Calculated properties

## SrPbSn$_2$O$_6$ (space group P4/mmm, No. 123)
GGA-PBE results
volume: 14 Å³ per atom

## HfZrMo2O8 (space group C222)
r²SCAN results
volume: 14 Å³ per atom

## RuMoN$_2$ (space group P3m1, No. 156)
SevenNet-l3i5 (machine-learned potential) results
lowest optical phonon at the zone centre (negative if imaginary): -111.9 cm⁻¹

## MgFeCr4O8 (space group Imm2), +1.5% uniaxial strain along [100], other dimensions held
GGA-PBEsol results
remark: doubtful
density of states within about 0.4 eV of the Fermi level: 0.234 states/eV per atom
spin polarisation near the Fermi level: -97.39 %

## TiNiAs (space group Pnma, No. 62)
GGA-PBE results
net magnetic moment: 0.0 μB per atom

## YNi5 (space group P6/mmm)
GGA-PBEsol results
net magnetic moment: 0.2 μB per atom

## BaCd$_2$Sb$_2$ (space group P$\bar{3}$m1, No. 164)
PET-OMAD-S (machine-learned potential) results
bulk modulus: 40 GPa

## ordered ZnS$_{0.5}$Se$_{0.5}$ (space group P$\bar{4}$m2, No. 115), biaxial ε$_∥$ = -1%, (001) plane
Stillinger-Weber (force field) results
volume: 21 Å³ per atom

## C14 TiMn$_2$
GGA-PBE results
volume: 13 Å³ per atom
experimental value: volume 13.38 Å³/atom (diffraction)

## BiNb$_2$SbS$_4$ (space group P$\bar{3}$m1, No. 164), biaxial ε$_∥$ = +0.5%, (0001) plane
LDA results
density of states within about 0.2 eV of the Fermi level: 0.239 states/eV per atom

## CoNi$_2$Si$_6$ (space group Immm, No. 71), biaxial ε$_∥$ = +1.5%, (001) plane
GFN1-xTB (tight binding) results
volume: 15 Å³ per atom

## T′-La$_4$Ni$_3$O$_8$
GGA-PBE results
remark: doubtful
density of states within about 0.4 eV of the Fermi level: 0.252 states/eV per atom

## SiGeN$_2$F$_2$ (space group Cmmm, No. 65)
HSE06@PBE results
computed band gap: 2.8 eV

## Zr3NbN4 (space group Pm-3m)
GGA-PBE results
bulk modulus: 262 GPa

## Sn2GeSi3N8 (space group Pm), +1% biaxial strain in the (001) plane
GGA-PBEsol results
computed smallest direct gap: 1.977 eV

## GeSi2N4 (space group I-42d)
GGA-PBE results
static dielectric constant: 10

## GeSe, sheet, +2.25% uniaxial strain along a shortest lattice vector, other dimensions held
GGA-PBEsol results
ionization potential: 4.5 eV

## ordered Mg$_{0.5}$Cd$_{0.5}$Te (space group R3m, No. 160)
GGA-PBEsol results
formation energy: -0.6 eV per atom

## ordered W$_{0.5}$Mo$_{0.5}$S$_2$ (space group P$\bar{6}$m2, No. 187)
GFN1-xTB (tight binding) results
remark: doubtful: it relaxed to a cell whose proportions differ from the given one's by over 8%
volume: 17 Å³ per atom

## Ba4VMo2O12 (space group C2/m)
r²SCAN results
net magnetic moment: 0.1 μB per atom

## hexagonal MoP
r²SCAN results
density of states within about 0.2 eV of the Fermi level: 0.372 states/eV per atom
mean Fermi velocity: 6.411 10⁵ m/s
Drude plasma energy (mean over directions): 5.500 eV
Drude plasma energy (in the basal plane): 5.177 eV
Drude plasma energy (along c): 6.094 eV
resistivity times mean free path, ρλ (mean over directions): 11.48 10⁻¹⁶ Ω m²

## ordered PbS$_{0.5}$Se$_{0.5}$ (space group P4/mmm, No. 123)
LDA results
remark: doubtful: it includes the strain energy of another functional's geometry
energy relative to the Pmmm structure: 2.16 meV/atom

## In6P4SbAs (space group Cm)
PET-OMAD-S+D3(BJ) (machine-learned potential) results
volume: 26 Å³ per atom

## Zr$_3$Ti$_3$In$_2$C$_2$ (space group P4mm, No. 99)
GGA-PBE results
volume: 17 Å³ per atom